Yb2Au3Sn2 (R-3m): theory against experiment

Volume. Calculations give 22.32 Å³/atom with DFT (r2SCAN) and 21.85 Å³/atom with r2SCAN+rVV10. Measurements give 21.99 Å³/atom (294 K, diffraction).